Within DFT (r2SCAN), tetragonal VNbWRu3 (P4mm, no. 99) (under biaxial strain of -1.6% in the (001) plane) is found to have a unit cell dimension a of 2.870 Å, a c-axis lattice parameter of 10.58 Å, a D_calc of 12.01 g/cm³, an avg. NN distance rNN of 2.621 Å, a shortest bond length from Ru to its first coordination sphere of 2.496 Å and a distance from ruthenium to the furthest atom in its first coordination sphere of 2.991 Å.
Within SCAN+rVV10, orthorhombic Al5As3Se3 (Pmm2, no. 25) (pressure: 1.5 GPa) is found to have a mh* (harmonic average over directions) of 0.921 m_0.
As measured, GaAs (zinc blende, F-43m) has a hole mass of 0.5 m_e. wurtzite GaAs (P63mc) was studied in PBEsol+D3(BJ), where its mh* (harmonic average over directions) equals 0.106 m_0.
trigonal KFeO6Cl (P312, no. 149) (pressure: 5 GPa) was studied in vdW-DF-C09, where its magnetic moment equals 0.22 μB per atom.
Within DFT (r2SCAN), rhombohedral Sc3Ti5N8 (R-3m, no. 166) (under uniaxial strain of +2% in the [1-100] direction, other dimensions fixed) is found to have a D(E) averaged from about 0.4 eV below to about 0.4 eV above EF of 0.363 states/eV per atom, an E_strain of 5.902 meV per atom and a longitudinal stress in uniaxial tension (+) or compression (−) of 9.574 GPa.
Within vdW-DF2, antifluorite Mg2Ge (Fm-3m, no. 225) (under biaxial strain of -1% in the (111) plane) is found to have an E_strain of 1.577 meV per atom and a direction-averaged in-plane stress σip (positive for tension) of -1.099 GPa.
Within DFT-PBEsol, trigonal Mg3Mn3Se2Te4 (P3m1, no. 156) is found to have an incompressibility of 44 GPa.
Within hybrid DFT (HSE06), trigonal Rb2NaTa3O9 (P-3m1, no. 164) is found to have a calculated minimum direct energy gap of 3.689 eV.
trigonal ordered ZrS0.5Se1.25Te0.25 (P3m1, no. 156) was studied in optPBE-vdW, where its formation energy per atom equals -1.41 eV/atom.
rhombohedral NiPtO3 (R-3, no. 148) was studied in PBEsol+DMFT, where its long-time d-shell moment in the paramagnet (maximum over sites) equals 1.856 Bohr magnetons and its maximum equal-time d-shell moment equals 1.905 Bohr magnetons.
Within DFT (r2SCAN), tetragonal SrAg2CuF8 (I-4, no. 82) is found to have a D_calc of 5.454 g/cm³, an avg. NN distance rNN of 2.023 Å, a unit cell dimension a of 5.799 Å, a c-axis lattice parameter of 9.396 Å and a ⟨dNN⟩ (Sr site, 8-fold coordination) of 2.535 Å.
Within WC, MgIr2Ga2 (P4/mbm) (at 1.5 GPa) is found to have a D(E) averaged from about 0.2 eV below to about 0.2 eV above EF of 0.249 states/eV per atom.
rhombohedral PbZnSSe (R3m, no. 160) (pressure: 1 GPa) was studied in rev-vdW-DF2, where its mh* (harmonic average over directions) equals 0.401 m_0.
Within DFT (r2SCAN), trigonal La3YLu2O9 (P3m1, no. 156) (under biaxial strain of -3% in the (10-10) plane) (remark: doubtful) is found to have a mh* (harmonic average over directions) of 4.276 m_0.
Within DFT-PBEsol, tetragonal BaAl2TiO6 (I-42m, no. 121) is found to have a mh* (harmonic average over directions) of 1.129 m_0.
orthorhombic MnFe2Pb3 (Cmmm, no. 65) was studied in DFT (r2SCAN), where its D(E) averaged from about 0.2 eV below to about 0.2 eV above EF equals 0.488 states/eV per atom, its degree of spin polarisation around EF equals -12.73 %, its Voigt–Reuss–Hill shear modulus equals 33.01 GPa, its isotropic Young's modulus in the Voigt–Reuss–Hill (VRH) scheme equals 84.55 GPa, its largest atomic spin magnetic moment equals 3.778 Bohr magnetons and its VRH Poisson's ratio equals 0.281.
Within rev-vdW-DF2, hexagonal TaS2 (P-6m2, no. 187) (in the unit cell of TaSe2) is found to have a D(E) averaged from about 0.4 eV below to about 0.4 eV above EF of 0.684 states/eV per atom.
Co4Cu5Ni (P2/m) was studied in DFT (r2SCAN), where its magnetic moment equals 0.79 μB per atom.
monoclinic SiH4 (C2/c, no. 15) (pressure: 4 GPa) was studied in PBEsol+D3 (remark: doubtful: it relaxed to a cell whose proportions differ from the given one's by over 8%), where its mean atomic volume equals 8.2 Å³/atom.
Within r2SCAN+SOC, rhombohedral Mg2RhAl3 (R-3m, no. 166) (pressure: 10 GPa) is found to have a mean atomic volume of 15.3 Å³/atom.
tetragonal Cd5Sn3 (P4/mmm, no. 123) was studied in rev-vdW-DF2, where its formation energy per atom equals 0.06 eV/atom.
Within HSEsol+SOC, cubic Sr2ZrTaO6 (Fm-3m, no. 225) (in the unit cell of Ba2ZrTaO6) is found to have a D(E) averaged from about 0.2 eV below to about 0.2 eV above EF of 0.177 states/eV per atom.
Within DFT (LDA), InTi4NiSe8 (F-43m) is found to have a calculated band gap Eg of 0.00 eV.
Within hybrid DFT (HSE06), monoclinic ordered LaFeSi0.5Ge1.5 (Pm, no. 6) is found to have a D(E) averaged from about 0.4 eV below to about 0.4 eV above EF of 0.358 states/eV per atom.
Within r2SCAN+D3(BJ), octafluoronaphthalene (C10F8) (uniaxial strain ∥ [010]: +0.8%) is found to have an E_strain of 0.008 meV per atom and a longitudinal stress in uniaxial tension (+) or compression (−) of 0.074 GPa.
tetragonal NbMoGa6 (P4/mmm, no. 123) (in the unit cell of NbMoAl6) was studied in DFT (LDA), where its magnetic moment equals 0.04 μB per atom.
rhombohedral MgCrBr6 (R-3, no. 148) was studied in DFT-PBEsol, where its D(E) averaged from about 0.2 eV below to about 0.2 eV above EF equals 0.505 states/eV per atom, its degree of spin polarisation around EF equals 90.15 % and its largest atomic spin magnetic moment equals 2.473 Bohr magnetons.
tetragonal AuCu3 (I4/mmm, no. 139) was studied in SCAN, where its D(E) averaged from about 0.2 eV below to about 0.2 eV above EF equals 0.277 states/eV per atom and its Fermi velocity averaged over the Fermi surface equals 10.56 10⁵ m/s.
Within PET-MAD-S 1.6 (machine-learned potential), orthorhombic CsTlF2 (Amm2, no. 38) is found to have a lowest Γ-point phonon frequency excluding acoustic modes (imaginary reported as negative) of -74.69 cm^-1.
In the lab, unstrained Cu2HfP2 (P-3m1) shows a = 3.799, c = 6.16 Å (powder). Cu2HfP2 (P-3m1) (-1.5% biaxial strain in the (0001) plane) was studied in DFT (r2SCAN), where its unit cell dimension a equals 3.725 Å, its c-axis lattice parameter equals 6.201 Å, its D_calc equals 8.189 g/cm³, its avg. NN distance rNN equals 2.351 Å, its shortest bond length from P to its first coordination sphere equals 2.278 Å and its distance from phosphorus to the furthest atom in its first coordination sphere equals 2.641 Å.
Within PBEsol+D3, orthorhombic Cs3KRb2S6 (Imm2, no. 44) is found to have a calculated band gap Eg of 1.84 eV.
tetragonal ordered Hf0.5Ti0.5Zr2Si2 (P4/m, no. 83) (+2% equibiaxial strain in (001), other strain components zero) was studied in hybrid DFT (HSE06), where its calculated band gap Eg equals 0.00 eV.